First-principles data

We ran HSE06@PBE on ordered Ga0.5Al0.5N (P3m1) and found that its calculated energy gap is 4.22 eV.

We ran SevenNet-l3i5+D3(BJ) (machine-learned potential) on phenacite-type Ge3N4 (started as P63) and found that its total-energy difference E − E_P63/m is 0.00 meV atom⁻¹.

We ran PBEsol on intermetallic EuAgBi (P63/mmc) (remark: doubtful) and found that its D(E) averaged from about 0.2 eV below to about 0.2 eV above EF is 0.741 states/eV per atom and its spin polarization ratio near the Fermi energy is 87.28 %.

When a sheet of GeP (+2.4% biaxial strain in its plane) is calculated with PBEsol, the mean nearest-neighbor separation is 2.364 Å, the vertical distance between the top and bottom atoms is 4.860 Å, the shortest P–neighbor distance in the first coordination shell is 2.351 Å and the longest P–neighbour distance in the first coordination sphere is 2.394 Å.

When HGaO2 (Pnma) is measured, the band gap is 5.27 eV (film). When β-HGaO2 (Pmn21) is calculated with optB88-vdW, the calculated Eg (direct) is 3.377 eV.

Experiment gives AgCuIn2Se4 (alloy, I-42d) a band gap of 1.14 eV (film, optical absorption). We ran PBEsol+D3(BJ) on silver copper indium selenide (AgCuIn2Se4) (Aem2) and found that its calculated energy gap is 0.00 eV.

When Ga5AlAs6 (Cm) (+0.75% biaxial strain in the (001) plane) is calculated with PBE, the a-axis lattice constant is 7.110 Å, the unit-cell parameter b is 12.31 Å, the length of lattice vector c is 7.041 Å, the density ρ is 4.721 g/cm³, the mean nearest-neighbor separation is 2.495 Å and the shortest Al–neighbor distance in the first coordination shell is 2.484 Å.

We ran rigid-ion Morse (force field) on ferroelectric orthorhombic ZrO2 (-2.4% biaxial strain in the (100) plane) and found that its strain energy is 21.95 meV atom⁻¹ and its direction-averaged in-plane stress σip (positive for tension) is -12.84 GPa.

We ran optB88-vdW on W2Mo2Se3Te5 (P3m1) (-1% uniaxial strain along [0001]) and found that its calculated energy gap is 0.36 eV.

When TiSn3S3Se5 (P3m1) (+0.5% biaxial strain in the (0001) plane) is calculated with PBE+D3(BJ) (remark: doubtful: the gap is so narrow that the bands may be inverted), the CBM effective mass is 0.76 m_e.

We ran PBEsol on intermetallic PtPdZn2 (Pmmm) (remark: without LO-TO splitting) and found that its highest optical phonon frequency at Γ is 210 cm-1.

When hafnium vanadium sulfide (Hf3VS8) (P-3m1) (+1% biaxial strain in the (0001) plane) is calculated with HSE03, the total magnetic moment per atom is 0.08 μB per atom.